moganite (SiO$_2$) / non-SCC DFTB (tight binding) / volume 12.5 Å³ per atom [experiment: volume 12.67 Å³/atom (298 K, diffraction)]
Mn1 Nb2 Te4 (C2/m), ++− spin pattern / DFT-PBEsol / mean distance to the nearest neighbour 2.730 Å
Al2 As1 P1 (R$\bar{3}$m) / PET-OMat-S+D3(BJ) (machine-learned potential) / lowest optical phonon at the zone centre (negative if imaginary) 51.14 cm⁻¹
Al1 Au6 Ru1 (P4/mmm) / DFT-PBEsol / net moment 0.00 μB per atom
Co2 Fe1 Hf3 (P$\bar{3}$m1) / DFT-PBEsol / energy of formation -0.38 eV per atom
Ca1 Cl6 In2 Sr1 (R3) / DFT (LDA) / mean electron mass 0.78 electron masses
MnNi5In4 (P4/mmm) / PET-OMat-S (machine-learned potential) / shear modulus (Hill average) 40.60 GPa / Young's modulus (Hill average) 109.2 GPa / elastic constant C11 143.0 GPa / elastic constant C12 106.2 GPa / elastic constant C13 102.5 GPa / elastic constant C33 147.1 GPa
Fe6 Si1 Sn1 (P4/mmm), +1.2% [110] uniaxial strain / DFT-PBEsol / density of states within about 0.2 eV of the Fermi level 0.802 states/eV per atom / spin polarisation near the Fermi level -24.56 % / largest spin moment on one atom 2.607 μB / energy relative to the unstrained cell 0.617 meV/atom / uniaxial stress, positive in tension 1.087 GPa
As2 Mg1 Sn2 (Cmc2$_1$) / DFT-PBEsol / lattice constant a 4.416 Å / lattice constant b 16.21 Å / lattice constant c 6.679 Å / density 5.719 g/cm³ / mean distance to the nearest neighbour 2.774 Å / shortest distance from As to its first shell of neighbours 2.692 Å
K2SI3Br3 (Fmm2) / DFT-PBEsol / mean electron mass 0.22 electron masses
Hg3 Pb3 S2 Te4 (P4mm) / DFT (r2SCAN) / density 8.307 g/cm³ / mean distance to the nearest neighbour 2.871 Å / lattice constant a 4.390 Å / lattice constant c 18.65 Å / mean distance from the Hg site to its first shell of neighbours 3.081 Å
C3 Pb4 Si1 (P$\bar{6}$m2) / r²SCAN+rVV10 / density of states within about 0.2 eV of the Fermi level 0.413 states/eV per atom
Ca1 F6 Si1 (R$\bar{3}$), -1% [0001] uniaxial strain / DFT-PBEsol (remark: doubtful: the pseudopotential, basis or grid may have caused an error) / volume 14.0 Å³ per atom
C$_9$H$_{11}$ClN$_2$O (P$\bar{1}$) / HSE06+D3 / lattice constant a 7.196 Å / lattice constant b 8.846 Å / lattice constant c 8.901 Å / density 1.374 g/cm³ / mean distance to the nearest neighbour 1.128 Å / shortest distance from O to its first shell of neighbours 0.978 Å [experiment: a = 7.275, b = 8.882, c = 9.323 Å (single crystal, 293 K, single-crystal X-ray diffraction, on the paper's own axes)]
Hf3Ta2WN6 (P3m1), -1.5% uniaxial strain along [11-20] / DFT (r2SCAN) / density of states within about 0.4 eV of the Fermi level 0.298 states/eV per atom / energy relative to the unstrained cell 3.707 meV/atom / uniaxial stress, positive in tension -7.374 GPa
CaCl2-type SnO$_2$ / DFT (r2SCAN) / volume 12.1 Å³ per atom [experiment: SnO2 (P42/mnm): volume 11.91 Å³/atom (diffraction)]
Nb2Ta2SSe7 (P3m1) / r²SCAN+D3(BJ) / density of states within about 0.4 eV of the Fermi level 0.499 states/eV per atom
Nb1 Pd1 (P4/nmm) / PET-MAD-S 1.6 (machine-learned potential) / lowest optical phonon at the zone centre (negative if imaginary) 130.5 cm⁻¹
Ga2 Ge2 Te5 (P$\bar{3}$m1) / r²SCAN+rVV10 / volume 26.9 Å³ per atom
Co2 Cu1 Ni1 (I$\bar{4}$m2) / DFT-PBEsol / bulk modulus 217 GPa
F4 H2 K3 Sc1 (C2/m) / B3PW91 / theoretical band gap 5.67 eV
Al1 Fe14 Mn1 (Cmmm), +1% [001] uniaxial strain / MACE-MPA-0 (machine-learned potential) / energy relative to the unstrained cell 0.838 meV/atom / uniaxial stress, positive in tension 2.297 GPa
Fe3 Ta2 Zr1 (P4/mmm), treated as non-magnetic / LDA (VWN) (remark: doubtful: it includes the strain energy of another functional's geometry) / energy relative to the ferromagnetic start 2.57 meV per Fe atom
Ga1 Ge1 Y1 (P6$_3$/mmc), lattice fixed to that of YSiGe / DFT (r2SCAN) (remark: doubtful) / density of states within about 0.2 eV of the Fermi level 0.282 states/eV per atom